Computed values

compound  space group  system  experiment  method  result
AlZnAg2Sc4  R-3m  -  -  DFT-r2SCAN  elastic stiffness c33 168.8 GPa; elastic stiffness c44 31.99 GPa; νH 0.315; longitudinal sound velocity vl (polycrystalline) 5.075 km/s; polycrystalline transverse sound velocity 2.639 km/s; θD from elastic constants 326.1 K
Y4AgLi3Se8  P-3m1  -  -  DFT-r2SCAN  elastic stiffness c33 86.07 GPa; elastic stiffness c44 14.07 GPa; νH 0.283; longitudinal sound velocity vl (polycrystalline) 4.004 km/s; polycrystalline transverse sound velocity 2.204 km/s; θD from elastic constants 254.8 K
MnAl6Si2  P-62m  -  -  DFT-r2SCAN  elastic stiffness c33 128.1 GPa; elastic stiffness c44 68.72 GPa; νH 0.252; longitudinal sound velocity vl (polycrystalline) 7.470 km/s; polycrystalline transverse sound velocity 4.300 km/s; θD from elastic constants 574.9 K
BiGaCdSe  R3m  -  -  vdW-DF2  elastic stiffness c33 61.62 GPa; elastic stiffness c44 12.17 GPa; νH 0.304; longitudinal sound velocity vl (polycrystalline) 2.974 km/s; polycrystalline transverse sound velocity 1.578 km/s; θD from elastic constants 160.9 K
Al4Ni2PtIr  R-3m  -  -  DFT-PBEsol  elastic stiffness c33 332.4 GPa; elastic stiffness c44 50.87 GPa; νH 0.366; longitudinal sound velocity vl (polycrystalline) 5.258 km/s; polycrystalline transverse sound velocity 2.420 km/s; θD from elastic constants 345.7 K
ZrP2O6Cl2  P-3m1  -  -  rev-vdW-DF2  elastic stiffness c33 34.46 GPa; elastic stiffness c44 30.93 GPa; νH 0.206; reciprocal of the direction-averaged inverse hole effective mass 4.952 m0
Au2Mo3  I4/mmm  on the lattice of Nb3Au2  -  DFT-PBEsol  elastic stiffness c33 176.0 GPa; elastic stiffness c44 75.55 GPa; νH 0.322; longitudinal sound velocity vl (polycrystalline) 3.836 km/s; polycrystalline transverse sound velocity 1.964 km/s; θD from elastic constants 253.5 K
ZrScZn4  P63mc  -  -  DFT-PBEsol  elastic stiffness c33 187.1 GPa; elastic stiffness c44 58.11 GPa; νH 0.263; longitudinal sound velocity vl (polycrystalline) 5.187 km/s; polycrystalline transverse sound velocity 2.942 km/s; θD from elastic constants 385.7 K
SnZn2Se4  I-42m  -  -  DFT-PBEsol  elastic stiffness c33 58.33 GPa; elastic stiffness c44 29.82 GPa; νH 0.252; longitudinal sound velocity vl (polycrystalline) 3.452 km/s; polycrystalline transverse sound velocity 1.987 km/s; θD from elastic constants 224.8 K
Co2ZrSb  P6_3/mmc  -  -  DFT-PBEsol  elastic stiffness c33 256.5 GPa; elastic stiffness c44 79.22 GPa; νH 0.304; longitudinal sound velocity vl (polycrystalline) 5.648 km/s; polycrystalline transverse sound velocity 2.997 km/s; θD from elastic constants 402.4 K
Ga2NbTiAs2  P4mm  on the lattice of TiNbSi2As2  -  DFT-r2SCAN  elastic stiffness c33 255.2 GPa; elastic stiffness c44 55.68 GPa; νH 0.296; longitudinal sound velocity vl (polycrystalline) 5.938 km/s; polycrystalline transverse sound velocity 3.195 km/s; θD from elastic constants 422.1 K
Zr8Sc  P6/mmm  -  -  DFT-PBEsol  elastic stiffness c33 208.7 GPa; elastic stiffness c44 38.56 GPa; νH 0.272; longitudinal sound velocity vl (polycrystalline) 5.085 km/s; polycrystalline transverse sound velocity 2.846 km/s; θD from elastic constants 335.7 K
Al2NbZr3C2  P3m1  on the lattice of Zr3NbIn2C2  -  DFT-r2SCAN  elastic stiffness c33 186.8 GPa; elastic stiffness c44 87.07 GPa; νH 0.175; longitudinal sound velocity vl (polycrystalline) 6.465 km/s; polycrystalline transverse sound velocity 4.057 km/s; θD from elastic constants 510.4 K
V4AlSn  I422  -  -  DFT-r2SCAN  elastic stiffness c33 289.7 GPa; elastic stiffness c44 31.12 GPa; νH 0.396; longitudinal sound velocity vl (polycrystalline) 5.391 km/s; polycrystalline transverse sound velocity 2.233 km/s; θD from elastic constants 300.8 K
IrW4Ti5  P4/mmm  -  -  DFT-PBEsol  elastic stiffness c33 292.9 GPa; elastic stiffness c44 62.26 GPa; νH 0.374; longitudinal sound velocity vl (polycrystalline) 4.796 km/s; polycrystalline transverse sound velocity 2.149 km/s; θD from elastic constants 290.8 K
Hg4SrGe3  P4/mmm  -  -  DFT-r2SCAN  elastic stiffness c33 70.55 GPa; elastic stiffness c44 18.68 GPa; νH 0.418
CeOI2  R3m  -  -  rev-vdW-DF2  elastic stiffness c33 34.97 GPa; elastic stiffness c44 8.12 GPa; νH 0.305
ZnLiKTe2  I-4m2  -  -  DFT-r2SCAN  elastic stiffness c33 41.08 GPa; elastic stiffness c44 6.05 GPa; νH 0.296; longitudinal sound velocity vl (polycrystalline) 2.999 km/s; polycrystalline transverse sound velocity 1.616 km/s; θD from elastic constants 175.7 K
GaBP2  R3m  -  -  DFT-PBEsol  elastic stiffness c33 281.6 GPa; elastic stiffness c44 67.95 GPa; νH 0.218; Vickers hardness HV from an empirical formula 11.72 GPa; longitudinal sound velocity vl (polycrystalline) 7.535 km/s; polycrystalline transverse sound velocity 4.527 km/s
Zn2Os2LaC  P4/mmm  -  -  vdW-DF-cx  elastic stiffness c33 271.9 GPa; elastic stiffness c44 80.19 GPa; νH 0.265; longitudinal sound velocity vl (polycrystalline) 5.243 km/s; polycrystalline transverse sound velocity 2.965 km/s; θD from elastic constants 392.3 K
Hg2Mg2SSe3  P3m1  on the lattice of Mg2Cd2SSe3  -  DFT-r2SCAN  elastic stiffness c33 85.62 GPa; elastic stiffness c44 12.70 GPa; νH 0.376; longitudinal sound velocity vl (polycrystalline) 3.662 km/s; polycrystalline transverse sound velocity 1.634 km/s; θD from elastic constants 183.8 K
LiPd8  I4/mmm  -  -  DFT-r2SCAN  elastic stiffness c33 202.6 GPa; elastic stiffness c44 78.78 GPa; νH 0.350; longitudinal sound velocity vl (polycrystalline) 4.644 km/s; polycrystalline transverse sound velocity 2.232 km/s; θD from elastic constants 305.6 K
AgGaS2  P-4m2  -  AgGaS2 (I-42d): Poisson's ratio 0.37, Debye temperature 255 K  vdW-DF-cx  elastic stiffness c33 102.9 GPa; elastic stiffness c44 18.21 GPa; νH 0.386; longitudinal sound velocity vl (polycrystalline) 4.448 km/s; polycrystalline transverse sound velocity 1.917 km/s; θD from elastic constants 231.8 K
Al2GaNi4Y  R-3m  -  -  DFT-r2SCAN  elastic stiffness c33 163.6 GPa; elastic stiffness c44 61.72 GPa; νH 0.289; longitudinal sound velocity vl (polycrystalline) 5.688 km/s; polycrystalline transverse sound velocity 3.098 km/s; θD from elastic constants 423.6 K